Calculated properties

fluorite cadmium fluoride (Fm-3m), +2.4% biaxial strain in the (001) plane by MS2 → me* 0.38 m_e [measured: unstrained CdF2 (Fm-3m): electron mass = 0.4 m_e]
rocksalt calcium selenide (Fm-3m), +2.25% uniaxial strain along [001] by optB88-vdW (remark: doubtful) → me* 0.40 m_e
Ga3P2As (I-4m2) by GGA-PBEsol → me* 0.09 m_e
boron nitride (BN) (F-43m), at 2 GPa by r²SCAN → me* 0.38 m_e
Mg6BiAs3 (Cm) by LDA (remark: doubtful) → me* 0.07 m_e
LiBGeO4 (I-4) by LDA → me* 0.63 m_e
lime (calcium oxide), at 12 GPa by LDA → me* 0.50 m_e [measured: CaO (phase not stated) at ambient pressure: electron mass = 0.68 m_e (700 to 800 K, polaron, Hall mobility)]
GaAl2N3 (I4/mmm) by LDA → me* 0.47 m_e
Sc2InAlN4 (R3m) by GGA-PBEsol → me* 0.43 m_e
Mg3STe2 (I-4m2) by LDA → me* 0.20 m_e
ordered In0.5Al0.5P (P3m1), on the lattice of GaAlP2 by GGA-PBEsol → me* 0.33 m_e
KO3Br (R3m), +1.2% biaxial strain in the (0001) plane by GLLB-SC → me* 0.73 m_e
rocksalt cesium fluoride, at 4 GPa by GLLB-SC → me* 0.58 m_e
ringwoodite (magnesium orthosilicate), +2.4% uniaxial strain along [001] by LAK → me* 0.40 m_e
wurtzite ZnS (P63mc) by vdW-DF-cx → me* 0.17 m_e [measured: electron mass = 0.28 m_e (experimental value quoted from Madelung's 1992 compilation)]
MgGeO2 (R-3m) by GGA-PBEsol → me* 0.51 m_e